Computed values

* Cs2CdSnI6 (Fm-3m): PBEsol B_0 21 GPa
* AlTaO4 (F-43m): PBEsol formation energy from the elements -2.87 eV per atom
* hexagonal diamond Si (P63/mmc), uniaxial strain ε = -0.5% along [0001]: HLE17 calculated bandgap energy 1.46 eV [experiment: unstrained Si (4-layer polytype, P63/mmc): band gap 1.2 eV (optical transmission)]
* LaIrSi (P4/nmm): SCAN (remark: doubtful: it includes the strain energy of another functional's geometry) formation energy from the elements -1.06 eV per atom
* BeSiB (F-43m): r2SCAN D(E) averaged from about 0.2 eV below to about 0.2 eV above E_F 0.339 states/eV per atom, mean magnitude of the group velocity on the Fermi surface 10.33 10⁵ m/s, unscreened plasma energy averaged over polarisation directions 10.27 eV, orientationally averaged ρλ figure of merit 5.227 10⁻¹⁶ Ω m²
* LuSc2AlO6 (R3): PBEsol B_0 189 GPa
* AlBiO3 (C2/m), under biaxial strain of +2% in the (001) plane: r2SCAN (remark: without LO-TO splitting) ω_max(Γ) 652 1/cm
* Al2Sc2Zr (I4/mmm): PBEsol formation energy from the elements -0.18 eV per atom
* Ti2TaMo2 (R-3m): MACE-MPA-0 (machine-learned potential) stiffness matrix element C44 78.40 GPa, ν_VRH 0.343, polycrystalline P-wave velocity 5.418 km s⁻¹, speed of sound (shear waves, polycrystal) 2.649 km s⁻¹, Debye temperature Θ_D from the average sound velocity 348.5 K
* Ag2ZnSiSe4 (Pmn21): PET-OMat-S+D3(BJ) (machine-learned potential) B_0 54 GPa
* Ba2AuAs (R-3m): SCAN calculated bandgap energy 0.74 eV
* α-ZnCl2: WC calculated bandgap energy 4.09 eV
* ordered Ba0.25Sr0.25Ca0.5NiSi (I4mm): PET-OMat-S (machine-learned potential) formation energy from the elements -0.51 eV per atom
* VAl (R-3m): LDA (remark: doubtful: it includes the strain energy of another functional's geometry) formation energy from the elements -0.02 eV per atom
* CdAg (R-3m): PBEsol D(E) averaged from about 0.2 eV below to about 0.2 eV above E_F 0.281 states/eV per atom, unscreened plasma energy averaged over polarisation directions 8.855 eV, basal-plane Drude plasma energy ħω_p 8.818 eV, Drude plasma energy ħω_p along the c axis 8.928 eV, orientationally averaged ρλ figure of merit 9.091 10⁻¹⁶ Ω m², ρ_0λ within the basal plane 9.011 10⁻¹⁶ Ω m²
* MgIn2SnO6 (R3): PBEsol calculated minimum vertical band gap 1.859 eV
* V3Te4 (P63/m): PBEsol formation energy from the elements -0.32 eV per atom
* Cs4GaI5 (I4): HSE06 (remark: doubtful: it includes the strain energy of another functional's geometry) formation energy from the elements -1.48 eV per atom
* KRhSe2 (R-3m): r2SCAN-L directional harmonic mean hole mass ⟨1/m_h*⟩⁻¹ 1.328 m_0
* GeTe2 (I4/mmm), fixed SnTe2 cell: HSE06 calculated bandgap energy 0.00 eV [experiment: GeTe2 (phase not stated): optical gap 0.81 eV (film, annealed at 120 °C, partly crystallised, Tauc plot)]
* Cs2SiH6 (Fm-3m): PET-OMAD-S (machine-learned potential) cell volume per atom 16.3 A^3/atom
* ordered Mg0.4Cd0.6Se0.4S0.6 (Cm): WC (remark: doubtful: it includes the strain energy of another functional's geometry) ΔE_mix vs. Cm Mg2Cd3Se5 and Cm Mg2Cd3S5 3.257 meV/atom
* ordered Cd0.25Zn0.5Hg0.25Se0.75Te0.25 (Cm): WC cell volume per atom 27.5 A^3/atom
* BaScMg2In2 (P-3m1): HSE06 (remark: without LO-TO splitting) ω_max(Γ) 260 1/cm
* NaSbS2 (Pm): PBEsol B_0 29 GPa
* BaSrPtI (P21/m): PBEsol average bond length from Sr to its 4 closest atoms 3.177 Å, average bond length from Ba to its 4 closest atoms 3.248 Å
* Ge3CO8 (P1), fixed Si3CO8 cell: PBEsol mean nearest-neighbour distance 1.594 Å, average of the 4 shortest interatomic distances from the Ge site 1.758 Å
* Te (P41): HISS calculated minimum vertical band gap 1.308 eV [experiment: Te (P3121): band gap 0.34 eV (300 K)]
* BAl3Sb4 (R3m), under 1 GPa pressure: PBEsol D(E) averaged from about 0.2 eV below to about 0.2 eV above E_F 0.034 states/eV per atom
* TaTiCrRu (P4mm): r2SCAN magnetization M 0.19 Bohr magnetons per atom
* Pb2SeBr2 (R-3m): SCAN+rVV10 cell volume per atom 32.5 A^3/atom
* ZnGeO3 (R-3c): PBEsol stiffness matrix element C33 134.2 GPa, stiffness matrix element C44 27.60 GPa, ν_VRH 0.364, polycrystalline P-wave velocity 5.520 km s⁻¹, speed of sound (shear waves, polycrystal) 2.551 km s⁻¹, Debye temperature Θ_D from the average sound velocity 384.6 K